With r2SCAN+D3(BJ), we obtain for In2NAs in P3m1 a density of electronic states g(E) within roughly 0.4 eV on either side of the Fermi level of 0.119 states/eV per atom. Calculations on PtCuAl3 in P3m1 with PET-MAD-S 1.6 (machine-learned potential) yield an arithmetic mean of the Voigt and Reuss shear moduli of 80.71 GPa, a Hill Young's modulus EH of 199.3 GPa, a c11 of 227.6 GPa, a c12 of 71.82 GPa, a c13 of 55.95 GPa and a c33 of 309.0 GPa. With DFT-r2SCAN, we obtain for the In2GaTe2Se (11-20) surface in P3m1 (thickness t = 8.4 Å) an E_vac − E_VBM of 4.68 eV. With DFT-PBEsol, we obtain for a gold substitutional on cobalt in fluorite-type cobalt disilicide (substituted fraction x = 1/8) a unit-cell parameter a of 5.379 Å, an average of the 8 shortest interatomic distances from the doping site of 2.501 Å and a per-atom volume change ΔV/V0 of 3.843 %. With DFT-PBE, we obtain for the cubic palladium diselenide (001) surface (thickness t = 12.5 Å) an avg. NN distance rNN of 2.480 Å, a distance between the top and bottom atomic planes of the slab of 11.07 Å and a separation of the closest pair of atoms of 2.409 Å. Calculations on MgCdZnO3 in Cm with DFT-PBEsol yield an E_form of -1.70 eV per atom. Calculations on the LuScNi2Sb2 (11-20) surface in R3m (thickness t = 4.3 Å) with DFT-r2SCAN yield a calculated Eg^dir of 0.399 eV. With DFT-PBEsol, we obtain for a neutral germanium-site vacancy in ordered Ge0.5Si0.5O2 in I41md (48-atom cell, μi = μi(pure element)) an energy of formation of 11.45 eV. With DFT-PBEsol, we obtain for the ZrTa2C3 (10-10) surface in P-3m1 (thickness t = 5.5 Å) a work function Φ of 4.58 eV. Calculations on Heusler ScCu2In in Fm-3m with DFT-PBEsol yield a unit-cell parameter a of 6.308 Å, a crystal density of 7.591 g/cm^3, an avg. NN distance rNN of 2.731 Å and a separation of the closest pair of atoms of 2.731 Å. Measurements on ScCu2In (Fm-3m) find a = 6.362 Å (diffraction). With DFT-PBEsol, we obtain for RuIr in P4/mmm a cell volume per atom of 13.7 Å^3/atom. Calculations on YSc3AlN5 in Imm2 with DFT-PBE (remark: doubtful: the gap is so narrow that the bands may be inverted) yield an effective mass of electrons of 0.27 m_e. Calculations on a (110) film of CdGeAs2 (about 8 Å thick (on the ordered crystal's own axes)) with HSEsol yield an E_vac − E_VBM of 5.42 eV. With DFT-PBEsol, we obtain for the TaW2Si6 (100) surface in C2/m (thickness t = 7.9 Å) a γ_surf of 2.53 J m⁻². With HSE06@PBE, we obtain for the ordered PbS0.5Se0.5 (100) surface in P4/nmm (thickness t = 4.3 Å) a calculated band-gap energy of 2.24 eV. In experiments on bulk PbS0.5Se0.5 (alloy, Fm-3m), the band gap is 0.33 eV (300 K). Calculations on the ZrTiN2O (010) surface in Cc (thickness t = 5.4 Å) with DFT-PBEsol yield an E_vac − E_CBM of 4.08 eV. Calculations on an atomically thin sheet of paraguanajuatite (bismuth triselenide) (thickness of 2 layers) with r2SCAN+D3(BJ) yield an E_vac − E_VBM of 5.76 eV. Calculations on the neutral germanium self-interstitial in germanium(IV) nitride (Ge3N4) in I-43d (supercell size: 28 atoms) with rSCAN yield a calculated maximum gap around the Fermi energy of 1.125 eV and a calculated occupied-unoccupied gap of 1.125 eV. With WC, we obtain for the ordered Sn0.25Si0.25Ge0.5 (11-20) surface in R3m (d_slab = 4.1 Å, hydrogen termination) (remark: doubtful: it includes the strain energy of another functional's geometry) a surface energy referenced to the bulk and molecular H2 of 0.172 J m⁻². Calculations on Zn2PI in R3m with HSE06+D3(BJ) yield a calculated Eg^dir of 1.722 eV. Calculations on Ni substituting for Cu in 2H-CuGaO2 in P63/mmc (1 in 8) with PBE0 yield a calculated maximum gap around the Fermi energy of 2.406 eV, a calculated occupied-unoccupied gap of 2.406 eV, a total magnetization of the cell of 1 μB and a largest local magnetic moment (spin contribution) of 0.812 μB. Measurements on undoped CuGaO2 (delafossite) find an optical gap of 3.6 eV (direct absorption edge). With DFT-PBEsol, we obtain for a boron substitutional on silicon in beta-silicon nitride (substituted fraction x = 1/12) a substitutional energy of 2.65 eV. Calculations on Mg3Cd2BeZn2S8 in Cmm2 with TPSS yield a calculated band-gap energy of 2.58 eV. Calculations on ordered TiCoSb0.5As0.5 in P-4m2 with DFT-PBEsol yield a mixing energy relative to TiCoSb and TiCoAs in the F-43m structure of 32.86 meV atom⁻¹. With DFT-r2SCAN, we obtain for TlPbI3 in Cmcm a cell volume per atom of 42.2 Å^3/atom. Experimentally, it has a volume of 40.81 Å³/atom (diffraction). With PET-OMat-S (machine-learned potential), we obtain for Hf2CoCuGe2 in R3m a c44 of 73.44 GPa, a Voigt-Reuss-Hill Poisson ratio ν_VRH of 0.266, a polycrystalline longitudinal sound velocity of 4.763 km s⁻¹, a transverse acoustic velocity vT in polycrystalline form of 2.689 km s⁻¹ and a θD from elastic constants of 346.0 K. Calculations on TiMoCo2Si2 in Pmc21 with DFT-PBEsol (remark: without LO-TO splitting) yield a maximum zone-center phonon frequency (no LO-TO splitting) of 476 cm-1. Calculations on the beta-platinum diiodide (010) surface (thickness t = 12.8 Å) with HSE06@PBE yield an E_vac − E_CBM of 5.02 eV. Calculations on a bismuth substitutional on molybdenum in a sheet of molybdenum(IV) sulfide (MoS2) (substituted fraction x = 1/12) with DFT (LDA) yield a calculated maximum gap around the Fermi energy of 0.573 eV and a calculated occupied-unoccupied gap of 0.000 eV. With PBE+D3(BJ), we obtain for Ga3AlO6 in Cm (remark: doubtful: it includes the strain energy of another functional's geometry) an E_form of -2.12 eV per atom. With PET-OMat-S (machine-learned potential), we obtain for TiNbSi2 in Immm a frequency of the lowest Γ-point optical mode (negative values denote imaginary frequencies) of 61.93 cm-1. Calculations on a (0001) film of LiNbO3 (about 9 Å thick, with H for the outermost Li) with DFT-PBE yield a calculated band-gap energy of 3.45 eV.